First-principles data

GaAl3N2As2 [Cm], -1.5% biaxial strain in the (010) plane
functional: r2SCAN
cell parameter a: 12.75 angstrom
b-axis lattice constant: 3.590 angstrom
c-axis lattice parameter: 6.044 angstrom
crystal density: 4.436 g cm⁻³
average nearest-neighbor distance: 2.062 angstrom
shortest N–neighbor distance in the first coordination shell: 1.950 angstrom

baddeleyite-type FOSc
functional: r2SCAN
cell parameter a: 5.184 angstrom
b-axis lattice constant: 5.159 angstrom
c-axis lattice parameter: 5.252 angstrom
crystal density: 3.837 g cm⁻³
average nearest-neighbor distance: 2.094 angstrom
interaxial angle β in the conventional cell: 99.81 deg
expt.: a = 5.167, b = 5.147, c = 5.248 Å (experimental cell quoted from Mater. Res. Bull. 14, on the paper's own axes)

AlBAs2 [R3m]
functional: r2SCAN
cell parameter a: 3.695 angstrom
c-axis lattice parameter: 36.96 angstrom
crystal density: 4.277 g cm⁻³
average nearest-neighbor distance: 2.198 angstrom

Cu$_2$S$_3$SeSnZn [Cc], +2% (001) biaxial strain
functional: r2SCAN
cell parameter a: 11.15 angstrom
b-axis lattice constant: 7.968 angstrom
c-axis lattice parameter: 7.643 angstrom
crystal density: 4.759 g cm⁻³
average nearest-neighbor distance: 2.336 angstrom
shortest Se–neighbor distance in the first coordination shell: 2.456 angstrom

9R perovskite BaO$_3$Si, +1.5% (0001) biaxial strain
functional: HSE06
cell parameter a: 5.618 angstrom
c-axis lattice parameter: 19.88 angstrom
crystal density: 5.871 g cm⁻³
average nearest-neighbor distance: 2.014 angstrom
shortest O–neighbor distance in the first coordination shell: 1.787 angstrom
longest center-to-vertex distance in the O coordination polyhedron: 1.874 angstrom
expt.: unstrained BaO3Si (monoclinic): density = 4.4 g/cm³

tetragonal perovskite O$_3$SnSr, -1.2% uniaxial deformation along [110]
functional: HSE06
cell parameter a: 5.647 angstrom
c-axis lattice parameter: 8.242 angstrom
crystal density: 6.428 g cm⁻³
average nearest-neighbor distance: 2.152 angstrom
shortest O–neighbor distance in the first coordination shell: 2.029 angstrom
longest center-to-vertex distance in the O coordination polyhedron: 2.061 angstrom
expt.: unstrained O3SnSr (orthorhombic, Pnma): density = 6.56 g/cm³ (powder, X-ray density)

Sc$_2$Te$_3$ (scandium telluride) [Fddd]
functional: HSE06
cell parameter a: 8.304 angstrom
b-axis lattice constant: 11.71 angstrom
c-axis lattice parameter: 24.78 angstrom
crystal density: 5.212 g cm⁻³
average nearest-neighbor distance: 2.904 angstrom
shortest Te–neighbor distance in the first coordination shell: 2.900 angstrom
expt.: a = 8.222, b = 11.629, c = 24.608 Å (298 K, diffraction, on the paper's own axes); Sc2Te3 (phase not stated): density = 5.29 g/cm³

As$_4$Te$_3$ [R$\bar{3}$m], +1.5% uniaxial deformation along [0001]
functional: r2SCAN+D3(BJ)
cell parameter a: 3.956 angstrom
c-axis lattice parameter: 80.67 angstrom
crystal density: 6.221 g cm⁻³
average nearest-neighbor distance: 2.763 angstrom
shortest As–neighbor distance in the first coordination shell: 2.591 angstrom
longest center-to-vertex distance in the As coordination polyhedron: 2.962 angstrom

ZrTi$_2$N (zirconium titanium nitride) [Cmmm]
functional: PBEsol
cell parameter a: 4.608 angstrom
b-axis lattice constant: 8.422 angstrom
c-axis lattice parameter: 3.035 angstrom
crystal density: 5.667 g cm⁻³
average nearest-neighbor distance: 2.104 angstrom

Co1 Fe1 Ge4 Y2 [C2], biaxial ε_∥ = +1.5%, (001) plane
functional: r2SCAN
cell parameter a: 9.377 angstrom
b-axis lattice constant: 16.72 angstrom
c-axis lattice parameter: 5.763 angstrom
crystal density: 6.771 g cm⁻³
average nearest-neighbor distance: 2.489 angstrom
shortest Fe–neighbor distance in the first coordination shell: 2.255 angstrom

BrFeN$_3$O$_3$ [P6$_3$mc], under 1 GPa
functional: HSE06+D3
cell parameter a: 7.166 angstrom
c-axis lattice parameter: 6.094 angstrom
crystal density: 2.767 g cm⁻³
average nearest-neighbor distance: 1.363 angstrom
shortest Fe–neighbor distance in the first coordination shell: 1.650 angstrom
longest center-to-vertex distance in the Fe coordination polyhedron: 1.650 angstrom

intermetallic CrPd$_8$ [I4/mmm], FM ordering
functional: PBEsol
cell parameter a: 8.189 angstrom
c-axis lattice parameter: 3.845 angstrom
crystal density: 11.64 g cm⁻³
average nearest-neighbor distance: 2.691 angstrom